Simulation summary

- AlB2-type TaB2: PBEsol, at 300 K with vibrations vibrationally corrected PBEsol equilibrium volume at 300 K 9.13 A^3/atom [experiment: volume 8.90 Å³/atom (diffraction)]
- trigonal Ga2ZrS4 (P3m1): r²SCAN+rVV10 net magnetization 0.00 μB/atom